| compound | symmetry | system | functional | V/N [Å³/atom] | measured |
|---|---|---|---|---|---|
| TiNbRu$_{3}$Ag | Amm2, no. 38 | - | DFT (PBEsol) | 14.8 | - |
| ZnGe | Cm | - | PET-MAD-S 1.6 (machine-learned potential) | 19.4 | - |
| β-Cu2HgI4 | I-42m | - | DFT-LDA | 29.9 | volume 32.45 Å³/atom (diffraction) |
| ScCo$_{2}$Hf | Fm$\bar{3}$m, no. 225 | - | DFT (PBEsol) | 14.9 | - |
| GaAl$_{2}$Sb$_{3}$ | Immm, no. 71 | - | DFT (PBEsol) | 22.5 | - |
| hexagonal dicobalt germanide | - | - | HSE06 hybrid DFT | 11.0 | - |
| orthorhombic barium disilicide | - | [001] axis strained uniaxially by +1.5% | PET-OMat-S (machine-learned potential) | 30.0 | unstrained BaSi2 (Pnma): volume 29.03 Å³/atom (diffraction) |
| Y$_{3}$Si$_{2}$ | R$\bar{3}$m, no. 166 | - | HSE06+D3(BJ) | 28.0 | - |
| LaInCu$_{2}$O$_{4}$ | P2/m, no. 10 | - | r2SCAN meta-GGA | 15.9 | - |
| LiZnAs | P4/nmm | - | PET-MAD-S 1.6 (machine-learned potential) | 17.2 | - |
| Zn$_{6}$S$_{2}$Se$_{3}$Te | P3m1, no. 156 | - | Stillinger-Weber (force field) | 23.0 | - |
| Na2PbGeS4 | I-42m | - | HSE06 hybrid DFT | 24.4 | - |
| Ag2Al2SeS3 | C2 | - | optB88-vdW | 22.5 | - |
| CdPbN2 | I-42d | - | DFT (PBEsol) | 16.8 | - |
| SrLaGe$_{4}$ | I$\bar{4}$m2, no. 119 | - | DFT-LDA | 23.3 | - |
| Sc$_{2}$HfN$_{2}$ | Immm, no. 71 | - | DFT (PBEsol) | 13.6 | - |